Calculated properties

When Rh3Cu2Ag2 [Amm2] is calculated with LDA, the magnetization M is 0.00 μB/atom.

When the bismuth thallium iron oxide BiTl₂FeO₆ [R3] is calculated with TASK (remark: not the ground state), the magnetization M is 0.50 μB/atom.

We ran SOGGA on the Co-Pt-Ni compound Co₂PtNi [Amm2] (-4.5% biaxial (100) strain at constant perpendicular cell length) and found that its magnetization M is 1.11 μB/atom.

When IrNi5 [P-62m] is calculated with PBEsol, the magnetization M is 0.63 μB/atom.

We ran PBEsol on the Fe-Ir-Ni compound Fe₂Ir₄Ni₃ [C2/m] (remark: not the ground state) and found that its magnetization M is 0.53 μB/atom.

We ran HISS on Y4Co4InGa [C2] (spins ferromagnetic) and found that its magnetization M is 0.61 μB/atom.

When CoAg₂GeSe₄ [Pmn2₁] (moments aligned ↑↑↓↓) is calculated with rev-vdW-DF2, the magnetization M is 0.00 μB/atom.

When CuFeO2 [C2/m] (+2.4% biaxial strain in the (001) plane) is calculated with LDA+U, the magnetization M is 0.00 μB/atom. Experimentally, unstrained CuFeO2 (delafossite, rhombohedral, R-3m) has a saturation moment per atom of 1.25 μB (powder, in a saturating field, 8 K, pulsed-field magnetization).